Calculated properties

Calculations on Mg2PbCl6 (P-31m) with PBEsol yield an atomic volume of 24.7 Å^3/atom. Calculations on Pd3Al (Pm-3m) with r2SCAN yield an electronic density of states near the Fermi level (within about 0.2 eV) of 0.754 states/eV per atom, an average band velocity magnitude at E_F of 3.669 10⁵ m/s, a G_H of 57.40 GPa, a polycrystalline Young's modulus (Hill) of 156.0 GPa, an elastic stiffness coefficient c11 of 222.7 GPa and an elastic stiffness coefficient c12 of 164.5 GPa. Calculations on hexagonal Gd2O2S (P-3m1) (+2.25% biaxial strain in the (11-20) plane) with PBEsol yield a strain perpendicular to the (11-20) plane of -1.790 %. Experimentally, unstrained SrTiO3 (perovskite, Pm-3m) has a band gap of 3.27 eV. Calculations on SrTiO3 (I4/m) (-1% biaxial strain in the (001) plane) with WC yield a computed energy gap of 2.86 eV. Calculations on BaVAs2O8 (C2/m) with PBEsol yield a heat of formation of -1.89 eV atom⁻¹. With MS2, we obtain for ordered In0.25Al0.75P0.75As0.25 (Pmm2) an atomic volume of 22.2 Å^3/atom. Calculations on Mo3Al2 (P4/mbm) with mBEEF yield an electronic density of states near the Fermi level (within about 0.2 eV) of 0.745 states/eV per atom. Calculations on ordered W0.25Mo0.75Se0.75Te1.25 (P3m1) (+3% biaxial strain in the (0001) plane, other dimensions held) with rev-vdW-DF2 (remark: doubtful) yield an E_strain of 21.25 meV per atom. Calculations on KHg4Bi3 (P4/mmm) (-1.5% biaxial strain in the (001) plane) with PBEsol yield an E_strain of 2.234 meV per atom and a direction-averaged in-plane stress σ_ip (positive for tension) of -0.698 GPa. Calculations on ZrFeCo4 (F-43m) (-2.4% biaxial strain in the (001) plane) with PBEsol yield a magnetic moment of 1.22 μB per atom. With r2SCAN+rVV10, we obtain for VMo2Se4Te2 (P3m1) (on the lattice of NbMo2Se4Te2) a magnetic moment of 0.12 μB per atom. With mBEEF, we obtain for Yb2NiPdSb2 (P-4m2) (on the lattice of Yb2PdPtSb2) (remark: 4f levels left out) a computed energy gap of 0.00 eV. With B3LYP, we obtain for C12H6S6 (C2/c) (on the lattice of C12H6Se6) a computed direct gap E_g,dir of 2.264 eV. With SevenNet-0+D3(BJ) (machine-learned potential), we obtain for RbZnCoH6 (P312) (remark: doubtful: it relaxed to a cell whose proportions differ from the given one's by over 8%) a G_H of 18.84 GPa, a polycrystalline Young's modulus (Hill) of 49.78 GPa, an elastic stiffness coefficient c11 of 91.47 GPa, an elastic stiffness coefficient c12 of 50.13 GPa, an elastic stiffness coefficient c13 of 20.66 GPa and an elastic stiffness coefficient c33 of 66.44 GPa. Calculations on Pb5Hg2Se2Te5 (R3m) with HSE06 yield a computed energy gap of 0.36 eV. With vdW-DF-cx, we obtain for HfSn2S2Se4 (Cm) (+2.4% uniaxial strain along [010]) a computed energy gap of 0.45 eV. Experiment gives unstrained BiOBr (P4/nmm) a band gap of 2.7 eV. Calculations on matlockite-type bismuth oxybromide (-4.5% biaxial strain in the (001) plane) with GW (G0W0 from PBE) yield a computed energy gap of 3.64 eV. Calculations on Hf4CrN4 (I4/m) (on the lattice of Hf4TiN4) with BEEF-vdW yield an electronic density of states near the Fermi level (within about 0.2 eV) of 0.297 states/eV per atom, a degree of spin polarisation around E_F of -41.48 % and a highest spin magnetic moment among all atomic sites of 0.589 Bohr magnetons. Calculations on LuGa2Al4P7 (Imm2) (at 0.5 GPa) with CHGNet 0.3.0 (machine-learned potential) yield an atomic volume of 21.7 Å^3/atom. With r2SCAN, we obtain for Pt2CuAl (P2/m) an atomic volume of 14.2 Å^3/atom. With PBEsol, we obtain for BaLa2O4 (Cmcm) (+1.5% uniaxial strain along [100], other dimensions held) a m_e* of 0.78 m0. With HSE06, we obtain for AgCdGaTe2Se (Cc) (+3% biaxial strain in the (100) plane) a unit-cell parameter a of 7.604 Å, a b-axis length of 13.49 Å, a cell parameter along the c axis of 7.931 Å, a theoretical density of 5.494 g/cm3, a mean distance to the closest neighbouring atom of 2.608 Å and a distance from cadmium to the closest atom in its first coordination shell of 2.733 Å. Calculations on MnAl2Si (P6_3/mmc) with MACE-MPA-0 (machine-learned potential) yield an atomic volume of 13.4 Å^3/atom. Calculations on germanium dioxide (C2/m) with r2SCAN+rVV10 (remark: doubtful) yield a harmonic average of the effective mass of holes over crystal directions of 3.771 m0.